DFT results

Task: estimate the r2SCAN0 result for ceria (CeO2) (space group #225) (+2% equibiaxial strain in (111)).
Answer: calculated smallest direct gap 4.715 eV
In the lab, unstrained CeO2 (cubic fluorite, Fm-3m) shows a smallest direct gap of 3.27 eV (powder, UV-vis absorption).

Task: estimate the LDA result for Pb5Zr3Ti2O15 (space group R3m) (-1.2% biaxial strain in the (0001) plane).
Answer: calculated smallest direct gap 2.661 eV

Q: What does PW91 give for a two-dimensional crystal of GeBiSbS4 (in-plane εxx = εyy = +0.8%) (remark: doubtful: the gap is so narrow that the bands may be crossed or inverted)?
A: The calculated smallest direct gap is 0.423 eV.

Task: estimate the HSE06@PBE result for Ga2PBr (space group P-6m2).
Answer: calculated smallest direct gap 1.448 eV

Task: estimate the LDA result for Zn2GeSiN4 (space group #7) (-3% equibiaxial strain in (010)).
Answer: calculated smallest direct gap 3.068 eV

Q: What does B3PW91 give for HfSSe (space group #164)?
A: The calculated smallest direct gap is 2.046 eV.

Q: What does HSE06@PBE give for cubic perovskite PbSnO3 (space group #221)?
A: The calculated smallest direct gap is 4.149 eV.
In experiments on PbSnO3 (Fd-3m), the band gap is 2.8 eV (powder, UV-vis diffuse reflectance).

Q: What does HSEsol give for LaCuOS (space group #129)?
A: The calculated smallest direct gap is 2.802 eV.
As measured, LaCuOS (P4/nmm) has a band gap of 3.14 eV (tetragonal, direct).

Q: What does r2SCAN+D3(BJ) give for ZrF4 (space group #68) (at a pressure of 6 GPa)?
A: The calculated smallest direct gap is 6.292 eV.

Q: What does WC give for ZnTlGaO4 (space group R3m) (at 4.5 GPa)?
A: The calculated smallest direct gap is 0.521 eV.

Q: What does HSE06 give for BaSrOSe (space group #123)?
A: The calculated smallest direct gap is 2.912 eV.

Task: estimate the PBEsol result for Ruddlesden-Popper Sr2SnO4 (space group I4/mmm) (+2% biaxial strain in the (001) plane, other dimensions held).
Answer: calculated smallest direct gap 2.891 eV
Experimentally, unstrained Sr2SnO4 (Cmce) has an optical gap of 4.6 eV (roughly, at an unstated temperature, by optical absorption).